Simulation summary

HSE06@PBE gives PbSnS$_{2}$(10$\bar{1}$0) (R$\bar{3}$m) (8.3 Å film) a theoretical smallest direct gap of 0.915 eV. GLLB-SC gives stishovite (SiO$_{2}$) a theoretical smallest direct gap of 8.241 eV. In experiments on SiO2 (P42/mnm), the optical gap is 8.75 eV (single crystal, 290 K, optical absorption threshold). GGA-PBEsol predicts that ZrTiO$_{4}$(0 0 1) (P2$_{1}$) (10.1 Å film) has a theoretical smallest direct gap of 2.685 eV. As measured, bulk ZrTiO4 (alloy, Pbcn) has a band gap of 3.65 eV (diffuse reflectance at room temperature). HSE predicts that a 2D sheet of BiSbTe$_{3}$ (R3m) (2 layers) has a theoretical smallest direct gap of 0.731 eV. r²SCAN predicts that SnCdSeTe(11$\bar{2}$0) (R3m) (4.3 Å film) has a theoretical smallest direct gap of 2.222 eV. HSEsol predicts that the (111) surface of K2S (Fm-3m) (17.2 Å film) has a theoretical smallest direct gap of 3.046 eV. RPBE gives SnSi$_{2}$Ge$_{3}$(1 0 0) (I$\bar{4}$m2) (4.0 Å film, hydrogen-capped) a theoretical smallest direct gap of 1.580 eV. GGA-PBE gives the (11-20) surface of La2YLuO6 (P3m1) (3.8 Å film) a theoretical smallest direct gap of 2.868 eV.